Computed values

W₃Nb₂ in No. 69, using the W₃Mo₂ cell parameters
functional: DFT (LDA)
near-Fermi-level density of states (DOS, window half-width ≈ 0.2 eV): 0.504 states/eV per atom

HfZrCu in No. 107
functional: DFT-PBE
average volume per atom: 19 Å3/atom

BaSnO2 in P4mm, -2.25% biaxial strain in the (001) plane, other dimensions held
functional: HSE03
theoretical band gap E_g: 1.4 eV

AuScSTe in No. 160
functional: revTPSS
remark: doubtful
near-Fermi-level density of states (DOS, window half-width ≈ 0.2 eV): 0.043 states/eV per atom

InGaAsN in No. 24
functional: PET-OMat-S (machine-learned potential)
formation energy: -0.1 eV atom⁻¹

Ti₃AlO₆ in No. 146, using the Ti₃GaO₆ cell parameters
functional: DFT-PBEsol
total magnetic moment per atom: 0.1 μB/atom

Li₂NiFeO₄ in No. 119
functional: DFT-PBEsol
total magnetic moment per atom: 0.4 μB/atom

delta-Ni₂Al₃
functional: DFT-PBE
density: 4.744 g/cm^3
nearest-neighbor distance averaged over all atoms: 2.444 Å
lattice parameter a: 4.042 Å
length of lattice vector c: 4.906 Å
avg. NN distance at the Ni site (11 neighbors): 2.553 Å
experimental value: density 4.9 g/cm³, a = 4.036, c = 4.896 Å